Calculated properties

When BaRh3Pb2 [Pmmn, #59] is calculated with r2SCAN, the formation enthalpy is -0.3 eV/atom. We ran r2SCAN on La2Au6Sb3 [C2/m, #12] (ISPIN = 1) and found that its mass per unit volume is 11.20 g/cm³, its E_coh is 3.88 eV/atom and its electronic density of states at the Fermi level N(E_F) is 0.27 per eV per atom. We ran PBEsol+DMFT at 600 K, paramagnetic on rhombohedral chromium(III) chloride (double counting: following, kelvin: 600) and found that its calculated energy gap of the paramagnetic state from dynamical mean-field theory is 1.9 eV, its largest long-time local moment (z component, paramagnetic DMFT) is 3.0 μ_B and its largest unscreened (instantaneous) local moment along one axis within DMFT is 3.21 μ_B. Experiment gives CrCl3 (R-3) an optical gap of 1.76 eV (single crystal, low-temperature absorbance). We ran r2SCAN on ScRh2Be [P4/mmm, #123] and found that its total magnetic moment per atom is 0.0 μB/atom. When LaCrN2 [P4/nmm, #129] is calculated with r2SCAN, the calculated energy band gap is 0.0 eV. We ran G0W0 with the Bethe-Salpeter equation (from r2SCAN) on LiGaS2 [I-42d] and found that its calculated G0W0+BSE optical gap is 4.73 eV, its G0W0-BSE energy of the first direct exciton is 4.73 eV and its calculated E_b of the optical-gap exciton is 0.24 eV. Measurements on LiGaS2 (orthorhombic Pna21) find a band gap of 4.15 eV (single crystal, optical absorption). We ran HSE06 on RbCoO2 [Cmcm] and found that its calculated energy band gap is 3.9 eV. We ran PBE on RaWO4 [I4_1/a, #88] and found that its total magnetic moment per atom is 0.0 μB/atom. We ran r2SCAN+U on K2NaCoF6 [Fm-3m, #225] (ISPIN = 1) and found that its cell volume per atom is 13 A^3/atom. We ran r2SCAN+rVV10 on Zn2NCl [P-4m2] and found that its total magnetic moment per atom is 0.0 μB/atom. When Sr4Sn3VO12 [P21/c] is calculated with r2SCAN+U, the cell volume per atom is 13 A^3/atom. When FeVO3 [Pna2_1, #33] is calculated with r2SCAN+U, the largest local moment is 3.83 μ_B, the volume magnetization μ_0M is 0.00 T and the ferromagnetic stabilization energy relative to the lowest competing magnetic order is -155 meV per magnetic atom. In the lab, FeVO3 (phase not stated) shows a saturation moment per atom of 0.03 μB (4.2 K, at 11 kG, weak net moment, vibrating coil magnetometer). When MgTi2B2N2 [R-3m] is calculated with PBE, the cell volume per atom is 9 A^3/atom. When Li5Mg3MoO8F [P1] is calculated with r2SCAN, the G-modulus is 74 GPa and the Young's modulus E is 180 GPa. We ran PBEsol, harmonic on LuCoO3 perovskite [Pnma] and found that its softest optical mode frequency at q = 0 in GGA-PBEsol (negative if unstable) is 82 1/cm, its ω_max(Γ) (PBEsol, no NAC) is 610 1/cm, its lowest phonon frequency at cell-doubling q-points (PBEsol, negative if imaginary) is 63 1/cm, its PBEsol minimum phonon frequency ω_min (negative if imaginary, otherwise set to 0) is 0 1/cm, its ω_max (PBEsol phonons) is 617 1/cm and its centroid of the PBEsol phonon density of states is 362 1/cm. We ran r2SCAN on KHgF3 [R3c, #161] and found that its calculated energy band gap is 1.6 eV. When LiNi3B [Pm-3m, #221] is calculated with r2SCAN, the G-modulus is 69 GPa and the Young's modulus E is 180 GPa. When RbMgRu4SiAs3 [I4/mmm, #139] is calculated with r2SCAN, the mass per unit volume is 6.49 g/cm³, the energy above the convex hull of competing phases is 9 meV/atom, the E_coh is 4.61 eV/atom and the electronic density of states at the Fermi level N(E_F) is 0.20 per eV per atom. We ran a fit to the RPA's screening (on r2SCAN's bands) on ZnGeAsP [I2_12_12_1, #24] and found that its screening wavenumber is 1.22 Å⁻¹. When La2ScCrO6 [C2/c, #15] is calculated with r2SCAN, the formation enthalpy is -3.5 eV/atom. When NaPr2OsO6 [P2_1/c, #14] is calculated with a test of r2SCAN's magnetic order (no splitting calculated), the HSE06-calculated average altermagnetic (AM) splitting of opposite-spin bands is 0.000 eV. We ran r2SCAN on ZrSnB2 [P3m1, #156] and found that its mass per unit volume is 6.60 g/cm³, its E_coh is 5.92 eV/atom and its electronic density of states at the Fermi level N(E_F) is 0.226 per eV per atom. We ran PBE on BaBi2O6 [P-31m, #162] and found that its mass per unit volume is 6.66 g/cm³, its energy above the convex hull of competing phases is -26 meV/atom and its E_coh is 4.22 eV/atom. When Tl2MnPdF6 [P4/mmm, #123] (transition: Néel) is calculated with PBE force theorem, mean field, the MFA Néel temperature from force-theorem J_ij is 732 K. We ran r2SCANh on Li2ZnO2 [I-42d, #122] and found that its calculated energy band gap is 3.8 eV. When SrZnB4 [Cmmm] is calculated with r2SCAN+rVV10, the total magnetic moment per atom is 0.0 μB/atom. When Sc2Ni3Al4Si6 [I4/mmm] is calculated with PBE, the total magnetic moment per atom is 0.0 μB/atom. We ran HSE06 on bismuth orthoborate (BiBO3) [R-3c, #167] and found that its calculated energy band gap is 3.7 eV. We ran HSE06 on Sr3Br2F4 [I4/mmm, #139] and found that its calculated min. direct gap is 6.28 eV, its mass per unit volume is 4.51 g/cm³ and its energy above the convex hull of competing phases is 3 meV/atom. When Cs2NaSbBr6 [Fm-3m, #225] is calculated with r2SCAN+rVV10, the mass per unit volume is 4.16 g/cm³, the energy above the convex hull of competing phases is 14 meV/atom and the E_coh is 2.93 eV/atom. When BiNiO(AsO4) [P-1, #2] is calculated with r2SCAN+U, the formation enthalpy is -1.5 eV/atom. When Cu2ZnGeTe4 [I-4, #82] is calculated with HSE06, the calculated energy band gap is 0.6 eV.